First-principles data

r2SCAN meta-GGA run on LiAuAt2 (P3m1) finished: cell volume per atom = 36.7 A^3/atom
SevenNet-0+D3(BJ) (machine-learned potential) run on Rb2LiTlI4 (P2/m) finished: cell volume per atom = 41.3 A^3/atom
HISS run on Sn₅SSe₃Te (R3m), under uniaxial strain of +0.75% in the [0001] direction finished: cell volume per atom = 28.5 A^3/atom
r2SCAN meta-GGA run on LaSH (P-6m2) finished: cell volume per atom = 18.4 A^3/atom
rev-vdW-DF2 run on Nb₂CSe₂ (R3̄m) finished: cell volume per atom = 17.4 A^3/atom
HSE12s run on CrMo₂VO₆ (R3), P = 4 GPa finished: cell volume per atom = 9.4 A^3/atom
HISS run on TiZrSi (P6̄2m) finished: cell volume per atom = 17.3 A^3/atom
PET-MAD-S 1.6 (machine-learned potential) run on Rh₄TiMg₃ (R3̄m) finished: cell volume per atom = 14.5 A^3/atom
DFT-LDA run on ordered Si₂.₅Ge₁.₅C (R3m), P = 4 GPa finished: cell volume per atom = 15.3 A^3/atom
BEEF-vdW run on 2H-niobium disulphide, (0001) in-plane biaxial strain of -1.2% finished: cell volume per atom = 20.4 A^3/atom
r2SCAN meta-GGA run on ordered Ba₀.₂₅Sr₀.₇₅O (Pm3̄m) finished: cell volume per atom = 18.3 A^3/atom
PET-OMAD-S (machine-learned potential) run on SrSnS2 (P21/m) finished: cell volume per atom = 25.5 A^3/atom
DFT-LDA run on AlAuSe₂ (P4₂/m) finished: cell volume per atom = 25.7 A^3/atom
GGA-PBEsol run on Co₇Mn (P4/mmm) finished: cell volume per atom = 10.4 A^3/atom
GGA-PBEsol run on ordered AlP₀.₂₅As₀.₇₅ (Pm) finished: cell volume per atom = 22.3 A^3/atom
PET-OMat-S (machine-learned potential) run on ordered Rb₀.₅Cs₂.₅P (P3m1) finished: cell volume per atom = 47.5 A^3/atom
PBEsol+D3 run on Zn₂CdSeTe₂ (P3m1) finished: cell volume per atom = 27.1 A^3/atom
MACE-MPA-0 (machine-learned potential) run on Sn₄PbMgSeS₅ (Pm) finished: cell volume per atom = 25.3 A^3/atom
Hartree-Fock run on barium zincate (BaZnO₂) (P3₁21), under uniaxial strain of -1% in the [11̄00] direction finished: cell volume per atom = 17.6 A^3/atom [lab value: unstrained BaZnO2 (P3121): volume = 17.00 Å³/atom (diffraction)]
OFR2 run on Ti₅Al (P6̄m2), P = 10 GPa finished: cell volume per atom = 15.6 A^3/atom
vdW-DF2 run on ordered MoSe₀.₅Te₁.₅ (Pm) finished: cell volume per atom = 28.5 A^3/atom
AM05 run on Mo₂Cr₂ZrHf (Imm2) finished: cell volume per atom = 16.0 A^3/atom
WC run on HgCu₂SiSTe₂Se (Cm) finished: cell volume per atom = 24.4 A^3/atom
HSE06 hybrid DFT run on MoPt2-type Ni₂V finished: cell volume per atom = 11.0 A^3/atom [lab value: volume = 11.57 Å³/atom (diffraction)]